Within LDA, ScGe2SbTe5 [No. 156] is found to have a hole conductivity effective mass (directional harmonic mean) of 0.202 m₀. Within r²SCAN, NaIrF6 [No. 166] is found to have a heat of formation of -2.00 eV per atom. Within GGA-PBEsol, CrNi2Al [No. 221] (remark: not the ground state) is found to have a DOS within ~0.4 eV of EF of 0.924 states/eV per atom, a spin polarization around the Fermi energy of 12.78 %, a largest atomic spin magnetic moment of 2.248 μB and a total energy with respect to the Fm-3m-ordered phase of 30.41 meV per atom. Within GGA-PBEsol, Mg2SnSiN4 [No. 121] is found to have a softest optical mode frequency at q = 0 (negative if unstable) of 201.1 cm-1, a one-third of the trace of the high-frequency dielectric tensor of 5.382 and an isotropically averaged refractive index n(λ → ∞) of 2.320. C3H6N8 [No. 2] (biaxial ε∥ = +1%, (001) plane) was studied in HSE06+BSE, where its EB of the lowest-lying direct exciton equals 1.169 eV, its photon energy of the first optically allowed exciton resonance equals 4.171 eV and its refractive index at 589 nm including excitonic effects equals 1.911. beta-SnSe (biaxial ε∥ = -1.5%, (001) plane) was studied in r²SCAN, where its calculated band-gap energy equals 0.27 eV. Experiment gives unstrained SnSe (orthorhombic GeS type, Pnma) a band gap of 0.9 eV. Within r²SCAN, LaPtAlGe [No. 63] is found to have a maximum distance from Ge to its first-shell neighbors of 2.571 Å. Within WC, Zn6S5Te [No. 146] is found to have a hole conductivity effective mass (directional harmonic mean) of 0.446 m₀. NaTaO2 [No. 194] was studied in vdW-DF-C09, where its softest optical mode frequency at q = 0 (negative if unstable) equals 62.18 cm-1. Cd2Zn3Se5 [I-4m2] (+2.4% biaxial strain in the (001) plane) was studied in r2SCAN+D3(BJ), where its cell volume per atom equals 25.0 Å³ per atom. Tl2GeClBr5 [I4mm] was studied in GGA-PBEsol, where its heat of formation equals -0.81 eV per atom. Within PBEsol+DMFT, AgFeSnSe4 [No. 74] ((001) plane strained biaxially by +2%, remaining dimensions unchanged) is found to have a largest long-lived d-shell local moment in the paramagnetic state of 1.081 μB, a maximum instantaneous local moment of a d shell of 1.839 μB and a QP mass enhancement of 2.089. Within M06-2X, β-WSi2 ([0001] axis strained by +2%, remaining dimensions unchanged) is found to have a calculated Eg^dir of 3.271 eV and a median of the optical transition energies of 6.534 eV. Ba5V5O14 [No. 164] (4 GPa) was studied in GGA-PBEsol, where its magnetic moment equals 0.21 μB/atom. WFeIr2 [P4/mmm] was studied in HSE06 (remark: without LO-TO splitting), where its maximum zone-center phonon frequency (no LO-TO splitting) equals 261 cm-1. Sr2Au6In [Fm-3m] (at 0.5 GPa) was studied in r²SCAN (remark: doubtful), where its DOS within ~0.2 eV of EF equals 0.224 states/eV per atom. Within GW (G₀W₀@r2SCAN), Ga4Al3P3As4 [Imm2] is found to have a calculated Eg^dir of 1.991 eV. Al5N2PAs2 [No. 44] was studied in PET-MAD-S 1.6 (machine-learned potential), where its cell volume per atom equals 16.5 Å³ per atom. Within HSE06, InGaS3 [No. 169] (3 GPa) is found to have a calculated Eg^dir of 3.383 eV. Experimentally, InGaS3 (P61) at ambient pressure has a band gap of 2.73 eV (imaging spectroscopic ellipsometry). FeCoB2 [No. 74] was studied in GGA-PBEsol, where its DOS within ~0.2 eV of EF equals 0.611 states/eV per atom, its spin polarization around the Fermi energy equals -28.32 % and its largest atomic spin magnetic moment equals 1.193 μB. Within GGA-PBEsol, YPd [No. 63] is found to have a transverse wave speed cT in a polycrystalline solid of 2.001 km/s and a Debye temperature (elastic) of 240.6 K. FeCo2Pb [No. 225] was studied in GGA-PBEsol, where its Debye temperature (elastic) equals 242.3 K. CrCu2 [No. 139] was studied in GGA-PBEsol, where its DOS within ~0.4 eV of EF equals 0.673 states/eV per atom, its Voigt–Reuss–Hill shear modulus equals 40.53 GPa, its VRH Young's modulus equals 111.3 GPa, its frequency of the highest optical mode at Γ in the computed cell equals 262.4 cm-1, its largest atomic spin magnetic moment equals 3.011 μB and its Voigt-Reuss-Hill Poisson ratio ν_VRH equals 0.373. AuPbAs [P213] was studied in HSE06, where its DOS within ~0.4 eV of EF equals 0.380 states/eV per atom, its Voigt–Reuss–Hill shear modulus equals 13.38 GPa, its VRH Young's modulus equals 37.74 GPa, its C11 equals 106.7 GPa, its C12 equals 51.81 GPa and its C44 equals 7.90 GPa. FeCuSb2O6 [No. 146] (using the FeCuBi2O6 cell parameters) was studied in HSE06, where its magnetic moment equals 0.50 μB/atom. Within HSE06, Pb3ZrTi2O9 [Cmmm] (at 6 GPa) is found to have a calculated Eg^dir of 3.279 eV. Within AM05, Cd2Sn2STe3 [Pmmm] is found to have a cell volume per atom of 27.2 Å³ per atom. Within r²SCAN, Sr2FeIr4Ge3 [No. 115] (+0.75% uniaxial deformation along [110]) is found to have a DOS within ~0.2 eV of EF of 0.491 states/eV per atom, a spin polarization around the Fermi energy of -29.59 %, a largest atomic spin magnetic moment of 3.242 μB, an E_strain of 0.512 meV per atom and a uniaxial normal stress (compression negative) of 1.142 GPa. SnC [No. 186] (+0.8% uniaxial deformation along [11-20]) was studied in LDA, where its cell volume per atom equals 15.9 Å³ per atom. CsMg4SbAs2 [No. 123] was studied in GGA-PBEsol, where its hole conductivity effective mass (directional harmonic mean) equals 0.530 m₀, its Voigt–Reuss–Hill shear modulus equals 16.18 GPa, its VRH Young's modulus equals 40.18 GPa, its C11 equals 70.35 GPa and its C12 equals 11.92 GPa. MgMnCu2N [No. 123] was studied in r²SCAN, where its lattice parameter along the a axis equals 4.046 Å, its unit-cell edge length c equals 3.803 Å, its volumetric mass density equals 5.877 g/cm^3 and its nearest-neighbor distance averaged over all atoms equals 2.125 Å. Within GGA-PBEsol, LaFeO3 [No. 167] is found to have a heat of formation of -2.51 eV per atom. Experiment gives LaFeO3 (Pnma) a formation enthalpy of -1351 kJ/mol (compiled experimental thermochemistry).